Calculations on MnFe2Ni3 [P4/mmm, no. 123] (under biaxial strain of -0.5% in the (001) plane) with LDA yield a magnetic moment of 1.0 Bohr magnetons per atom.
With SevenNet-0 (machine-learned potential), we obtain for AlB5P6 [P-62m, no. 189] (remark: doubtful: it includes the strain energy of another functional's geometry) a ΔHf of 0.1 eV atom⁻¹.
With PBE, we obtain for ordered In0.5Ga0.5AlSe3 [R3, no. 146] a mean atomic volume of 23 Å³/atom.
Calculations on Hg3SSe2 [I-4m2, no. 119] with Stillinger-Weber (force field) yield a minimum optical phonon frequency ω_min at the Γ point (imaginary modes negative) of 54.64 cm⁻¹.
Calculations on ordered Al2.5In0.5N2As [Cm, no. 8] (uniaxially strained by -1.2% along [001]) with PBEsol yield a N(E) within ~0.4 eV of EF of 0.047 states/eV per atom, an E(ε) − E(0) of 0.727 meV atom⁻¹ and an axial stress under uniaxial loading (tensile positive) of -1.337 GPa.
With PBEsol, we obtain for InGa2N3 [I-4m2, no. 119] (uniaxially strained by +2% along [001]) a harmonic mean of the directional hole effective masses of 0.194 m₀, an E(ε) − E(0) of 2.157 meV atom⁻¹ and an axial stress under uniaxial loading (tensile positive) of 2.875 GPa.
Calculations on ordered In0.75Ga0.25Se [P3m1, no. 156] (uniaxially strained by +1.5% along [1-100]) with PBE+D3(BJ) yield a cell parameter a of 4.003 Å, a length of lattice vector c of 16.54 Å, a density of 5.332 g cm⁻³, a mean distance to the closest neighbouring atom of 2.619 Å, a shortest Ga nearest-neighbour distance of 2.540 Å and a longest Ga bond length in the first coordination shell of 2.628 Å.
With LDA, we obtain for AgAuSb [P4/nmm, no. 129] (lattice parameters set to MnAuSb values) (remark: doubtful) a N(E) within ~0.4 eV of EF of 0.350 states/eV per atom.
With PBEsol, we obtain for α-quartz SiO2 [P3221] (at 16 GPa) a cell parameter a of 4.463 Å, a length of lattice vector c of 5.160 Å, a density of 3.363 g cm⁻³, a mean distance to the closest neighbouring atom of 1.601 Å, a shortest Si nearest-neighbour distance of 1.601 Å and a longest Si bond length in the first coordination shell of 1.614 Å. Experiment gives SiO2 (P3221) at ambient pressure a = 4.916, c = 5.408 Å (298 K, diffraction). Experiment gives SiO2 (α-quartz (low quartz), P3121) at ambient pressure a density of 2.65 g/cm³.
Calculations on ordered Cs0.5Na0.5Cd4Bi3 [Pmmm, no. 47] with PBE yield a N(E) within ~0.4 eV of EF of 0.287 states/eV per atom.
With rSCAN, we obtain for Ba2ScNbO6 [Pmm2] a computed band gap Eg of 1.6 eV.
Calculations on hexagonal ZnS with PBE yield a minimum optical phonon frequency ω_min at the Γ point (imaginary modes negative) of 67.01 cm⁻¹, a direction-averaged optical dielectric constant of 5.847, a mean long-wavelength refractive index of 2.418 and a Δn (ne − no) of 0.023. When ZnS (phase not stated) is measured, the electronic permittivity is 5.2. When ZnS (wurtzite, P63mc) is measured, the size of the birefringence is 0.02. When ZnS (β, cubic, F-43m) is measured, the refractive index is 2.368 (single crystal, at 589 nm).
With PBEsol, we obtain for CoCu [I41/amd, no. 141] a N(E) within ~0.2 eV of EF of 0.973 states/eV per atom, a mean magnitude of the group velocity on the Fermi surface of 2.884 10⁵ m/s, a DOS spin polarization near EF of -66.09 % and a maximum spin magnetic moment on a single atom of 1.638 μB.
With rigid-ion Morse (force field), we obtain for MgCoO2 [Ama2, no. 40] (remark: without LO-TO splitting) a top zone-centre optical mode of 671 cm⁻¹.
Calculations on MnBr2 [C2/m] with r2SCAN+rVV10 yield a mean atomic volume of 27 Å³/atom.
With PBE, we obtain for LiYInP2 [Pmmm, no. 47] (remark: doubtful: the k-mesh, or the interpolation on it, may be too coarse) a N(E) within ~0.2 eV of EF of 0.306 states/eV per atom.
Calculations on an ultrathin sheet of GeSc2S2Te2 (under an in-plane biaxial strain of +2%) with r2SCAN+rVV10 (remark: doubtful) yield a WF of 5.3 eV.
With r2SCAN+D3(BJ)-ATM, we obtain for ordered Ga0.25Al0.75As [Amm2, no. 38] (remark: without LO-TO splitting) a top zone-centre optical mode of 391 cm⁻¹.
Calculations on zinc-blende Si0.5Ge0.5 [F-43m, no. 216] with LDA yield a mean atomic volume of 21 Å³/atom.
Calculations on FeZn13 [C2/m, no. 12] with PW91 yield a mean atomic volume of 14 Å³/atom. Measurements on it find a volume of 14.66 Å³/atom (293 K, diffraction).
Calculations on ordered ZnSe0.25S0.75 [P-43m, no. 215] (external pressure of 5 GPa) with LDA yield a mean atomic volume of 19 Å³/atom.
Calculations on Li2InAl [Fm-3m] with PBEsol yield a N(E) within ~0.2 eV of EF of 0.294 states/eV per atom and a mean magnitude of the group velocity on the Fermi surface of 11.28 10⁵ m/s.
With PBEsol, we obtain for ordered Ge0.6Si0.4 [R3m, no. 160] (under biaxial strain of -1.5% in the (100) plane) a mean atomic volume of 21 Å³/atom.
With SevenNet-0+D3(BJ) (machine-learned potential), we obtain for LiBiO2 [I41/amd, no. 141] a mean atomic volume of 13 Å³/atom. In the lab, LiBiO2 (Ibam) shows a volume of 14.51 Å³/atom (diffraction).
Calculations on NiSi2 [I4/mcm, no. 140] (under biaxial strain of +1.6% in the (001) plane) with GFN1-xTB (tight binding) yield a mean atomic volume of 15 Å³/atom. In experiments on unstrained NiSi2 (Fm-3m), the volume is 13.17 Å³/atom (diffraction).
Calculations on ordered CdSe0.375Te0.625 [Pm, no. 6] (uniaxially strained by -1.2% along [010]) with r2SCAN yield a mean atomic volume of 33 Å³/atom.
With PBE, we obtain for an ultrathin sheet of NiSb2Te4 (under an in-plane biaxial strain of +3%) a WF of 4.4 eV.
Calculations on RhPtO4 [Cmmm, no. 65] (uniaxially strained by +1.5% along [010]) with PBEsol yield an E(ε) − E(0) of 2.447 meV atom⁻¹ and an axial stress under uniaxial loading (tensile positive) of 5.341 GPa.
With PBE, we obtain for CdZnSnO4 [Pmma, no. 51] (under biaxial strain of +0.8% in the (001) plane) a mean atomic volume of 14 Å³/atom.
With PBEsol, we obtain for an ultrathin sheet of ordered Cd0.25Zn0.75O a harmonic mean of the directional hole effective masses of 1.504 m₀.
Calculations on TaMo3S5Se3 [P3m1, no. 156] with r2SCAN+rVV10 (remark: doubtful) yield a magnetic moment of 0.1 Bohr magnetons per atom.
Calculations on rock-salt RbI (external pressure of 1 GPa) with MACE-MPA-0+D3(BJ) (machine-learned potential) yield a mean atomic volume of 45 Å³/atom. In experiments on RbI (Fm-3m) at ambient pressure, the volume is 49.21 Å³/atom (diffraction).